Compound & Space group & System & Theory & Remark & Result & experimental value \\
\hline
La4AsPTe2 & Pmm2 & - & PBEsol & - & volume 30.1 Å³/atom & - \\
BP & P63/mmc & +1.5% biaxial strain in the (0001) plane & B1WC & - & calculated band gap 1.38 eV & unstrained BP (F-43m): band gap 2.1 eV \\
Au$_{5}$Mo & Cmmm, orthorhombic & - & PET-OMat-S (machine-learned potential) & not the ground state & bulk modulus 140 GPa & - \\
LaPdAl5 & P4/mmm & - & r²SCAN & - & lowest optical phonon at the zone centre (negative if imaginary) 120.3 cm⁻¹ & - \\
In$_{2}$Sn$_{2}$Te$_{5}$ & P3m1, trigonal & P3m1-ordered, unlike-pair fraction 36% & HSE06 & - & calculated band gap 0.00 eV & - \\
Ga$_{2}$Al$_{2}$N$_{3}$As & P3m1, trigonal & -3.6% [0001] uniaxial strain & PBEsol & - & volume 13.2 Å³/atom & - \\
Al$_{5}$GaAs$_{6}$ & Pmm2, orthorhombic & at 2 GPa & PBEsol+SOC & - & calculated band gap 1.17 eV & - \\
PbSb$_{2}$O$_{6}$ (lead metaantimonate) & P$\bar{3}$1m, trigonal & - & LAK & - & calculated band gap 2.85 eV & band gap 3.54 eV (powder, UV-vis diffuse reflectance) \\
Sc$_{4}$CSeS$_{2}$ & P$\bar{1}$, triclinic & +2.4% (001) biaxial strain & HSE06 & - & volume 17.5 Å³/atom & - \\
Ta$_{3}$B$_{4}$ & Immm, orthorhombic & - & PBEsol & - & density of states within about 0.2 eV of the Fermi level 0.262 states/eV per atom & - \\
V$_{3}$CAs & Cmcm, orthorhombic & - & r2SCAN+SOC & - & volume 12.0 Å³/atom & volume 12.21 Å³/atom (diffraction) \\
CrTaTi$_{4}$Ge$_{4}$ & P3m1, trigonal & - & PET-OMat-S (machine-learned potential) & without LO-TO splitting & highest zone-center phonon frequency 309 cm-1 & - \\